Calculated properties

Q: What does PBE give for a neutral native Sn interstitial (Sn_i) in Ag6InSn in P4/mmm, tetragonal (32-atom cell, from the pure elements) (remark: doubtful)?
A: The formation energy is 2.37 eV.

Task: estimate the r2SCAN result for ordered In0.375Ga0.125Al0.5 in Pm, monoclinic.
Answer: formation energy 0.16 eV per atom

Q: What does PBE give for a neutral Mn-on-Si antisite (Mn_Si) in MoMn2Si in Fm-3m, cubic (32-atom cell)?
A: The density of states within about 0.4 eV of the Fermi level is 0.575 states/eV per atom, the spin polarisation near the Fermi level is 13.23 %, the net spin moment of the cell is 1.374 μB and the largest spin moment on one atom is 1.732 μB.

Q: What does r2SCAN give for WTeMo2O12 in P4, tetragonal (remark: doubtful)?
A: The hole mass (harmonic mean over directions) is 1.842 m_e.

Q: What does revPBE give for RhPt in P4/mmm, tetragonal?
A: The computed band gap is 0.00 eV.

Task: estimate the PBEsol result for the (110) facet of half-Heusler NiMnSb in F-43m, cubic (10.3 Å film).
Answer: mean distance to the nearest neighbour 2.472 Å, distance between the film's outermost nuclei 8.442 Å and shortest distance between two atoms 2.373 Å

Q: What does PBEsol give for the (311) surface of CaF2 in Fm-3m (9.7 Å film)?
A: The computed smallest direct gap is 6.039 eV.
When bulk CaF2 (Fm-3m) is measured, the smallest direct gap is 12.1 eV (far-UV reflectance).

Q: What does rVV10 give for a sheet of Bi2Te3 in R-3m (3 layers)?
A: The ionization energy is 5.01 eV.
As measured, Bi2Te3 (R-3m) has an ionisation energy of 5.3 eV (photoemission threshold).

Task: estimate the PBEsol result for the (100) facet of Ag2NiSn in P4/nmm, tetragonal (8.4 Å film).
Answer: mean distance to the nearest neighbour 2.631 Å, distance between the film's outermost nuclei 6.739 Å and shortest distance between two atoms 2.505 Å

Task: estimate the PBEsol result for the (001) facet of pyrite-type ruthenium oxide (4.8 Å film).
Answer: computed band gap 0.00 eV
In experiments on bulk RuO2 (phase not stated), the band gap is 0 eV (metallic, no gap).

Q: What does PBE give for a neutral vacancy on the Ti sublattice (V_Ti) in TiSiC2 in R3m, rhombohedral (28-atom cell)?
A: The net spin moment of the cell is 2 μB and the largest spin moment on one atom is 0.227 μB.

Task: estimate the PBE result for ordered In0.8Ga0.2As0.6Sb0.4 in Cm, monoclinic.
Answer: density 5.343 g/cm³, mean distance to the nearest neighbour 2.664 Å, lattice constant a 14.75 Å, lattice constant b 4.442 Å, lattice constant c 10.89 Å and β of the conventional cell 119.7 °